DFT results

orthorhombic samarium aluminate by HSE06+D3 => static dielectric constant 17.7; vs measured: static permittivity = 19
HgTlCl3 in Pnma, No. 62 by revPBE (remark: it relaxed far from the starting structure) => theoretical band gap 3.01 eV; vs measured: band gap = 2.74 eV (single crystal, 292 K, optical absorption edge)